Computed values

crystal  symmetry  system  functional  remark  result  expt.
Fe2AsBr  P-6m2  -  DFT-PBEsol  -  DOS within ~0.2 eV of EF 0.924 states/eV per atom; average vF 2.098 10⁵ m/s; DOS spin polarization near EF -49.77 %; maximum local spin moment 1.871 Bohr magnetons  -
GaSb2  Pa-3  -  DFT-PBE  -  lowest optical-branch frequency at the BZ center (negative for an imaginary mode) 28.12 cm^-1  -
AlTaO4  Cmmm  -  CHGNet 0.3.0 (machine-learned potential)  -  energy per atom referenced to the C2/m structure 33.04 meV atom⁻¹  -
KScTi2O6  P4/mmm  -  PET-OMat-S (machine-learned potential)  -  shear modulus (VRH average) 66.65 GPa; E_Hill 177.3 GPa; single-crystal elastic constant C11 269.9 GPa; single-crystal elastic constant C12 125.8 GPa; single-crystal elastic constant C13 102.5 GPa; single-crystal elastic constant C33 372.5 GPa  -
wurtzite AlSb  -  +0.75% isotropic strain within the (0001) plane  MS2  -  V/N 30 Å3/atom  unstrained AlSb (F-43m): volume = 28.86 Å³/atom (diffraction)
CoCuSi2  Pmc2_1  +2% (001) biaxial strain, out-of-plane dimension fixed  DFT-PBEsol  -  theoretical Eg 0.0 eV  -
Cd3Hg2S2Te3  Cm  +3% biaxial strain in the (001) plane  PET-OMat-S (machine-learned potential)  -  elastic strain energy 7.103 meV atom⁻¹; average of the two in-plane principal stresses (tension taken as positive) 1.153 GPa  -
Hg4S2SeTe  P3m1  P3m1 ordering, 10% unlike pairs  DFT-PBE  -  V/N 31 Å3/atom  -
cubic perovskite PbGeO3  -  +2% uniaxial deformation along [001]  SevenNet-0+D3(BJ) (machine-learned potential)  -  V/N 12 Å3/atom  unstrained PbGeO3 (R-3): volume = 17.08 Å³/atom (293 K, diffraction)
Cd3Hg3Be5ZnS12  P31m  -  DFT-PBE  -  CBM effective mass 0.17 m0  -
cubic PbMoO3  -  -  DFT-PBEsol  -  theoretical Eg 0.0 eV  -
IrMoO5  Amm2  +1.2% isotropic strain within the (001) plane  DFT-r2SCAN  -  DOS within ~0.2 eV of EF 0.259 states/eV per atom; elastic strain energy 6.185 meV atom⁻¹; average of the two in-plane principal stresses (tension taken as positive) 6.537 GPa  -
ZnTlGaO4  R3m  with the lattice vectors of ZnTlAlO4  SevenNet-l3i5+D3(BJ) (machine-learned potential)  -  bulk elastic modulus 179 GPa  -
CuGaSTe  I212121  -2.4% biaxial strain in the (010) plane, other dimensions held  DFT-PBE  -  directionally averaged hole effective mass (harmonic mean) 0.152 m0; average of the two in-plane principal stresses (tension taken as positive) -3.364 GPa  -
InGaS2  P-6m2  -  PBE+D3(BJ)  -  V/N 24 Å3/atom  -
Ti2Ru2CN  I-4m2  -  DFT-PBE  -  theoretical Eg 0.0 eV  -
In4Al2As3Sb3  P3m1  -  LAK  doubtful: it includes the strain energy of another functional's geometry  formation enthalpy -0.3 eV per atom  -
In2SbAs  P-4m2  +3% isotropic strain within the (001) plane  DFT-PBE  -  V/N 34 Å3/atom  -
KNa2PS4  I-42m  -  DFT (LDA)  -  V/N 23 Å3/atom  -
TiCo6Ge4Si2  P-6m2  -  vdW-DF-cx  -  formation enthalpy -0.4 eV per atom  -
NbIr  Pmma  -  DFT-PBEsol  -  formation enthalpy -0.5 eV per atom  -
InAlPAs  R3m  -0.5% isotropic strain within the (0001) plane  DFT (LDA)  without LO-TO splitting  maximum zone-center phonon frequency (no LO-TO splitting) 391 cm^-1  -
wurtzite AlP  P6_3mc  -  HSE06@PBE  -  theoretical minimum direct band gap 3.224 eV  AlP (zincblende, F-43m): smallest direct gap = 3.62 eV (300 K, excitonic gap, photoluminescence)
Pt3NiGeSi3  Pm  +1.6% isotropic strain within the (001) plane  MACE-MPA-0 (machine-learned potential)  -  elastic strain energy 5.071 meV atom⁻¹; average of the two in-plane principal stresses (tension taken as positive) 3.307 GPa  -
Ni  Fm-3m  uniaxial [110] strain of -2.25%, laterally clamped  RPBE  -  net magnetic moment μ 0.7 μ_B/atom  unstrained Ni (Fm-3m): saturation moment per atom = 0.6 μB (bulk)
La2RuAlO6  P4/mmm  -  MACE-MPA-0 (machine-learned potential)  -  lowest optical-branch frequency at the BZ center (negative for an imaginary mode) 18.18 cm^-1  -
HfGeSi4O12  C2  at 9 GPa  PET-OMAD-S+D3(BJ) (machine-learned potential)  -  V/N 10 Å3/atom  -
FeS  P6_3mc  -  DFT-PBEsol  doubtful  DOS within ~0.2 eV of EF 1.057 states/eV per atom; average vF 2.670 10⁵ m/s  -
wurtzite-derived MgGeN2  -  -2.25% isotropic strain within the (001) plane  HSE06@PBE  -  theoretical Eg 4.1 eV  MgGeN2 (Pna21): band gap = 4.28 eV (film, optical transmittance)
Ba2CaHf3O9  Cmmm  -  DFT-PBEsol  -  V/N 14 Å3/atom  -
LiMnO2  Fddd  -0.75% isotropic strain within the (001) plane  DFT-PBEsol  -  net magnetic moment μ 0.0 μ_B/atom  -
BVO4  Cmmm  -  PBE+U  -  directionally averaged hole effective mass (harmonic mean) 2.730 m0  -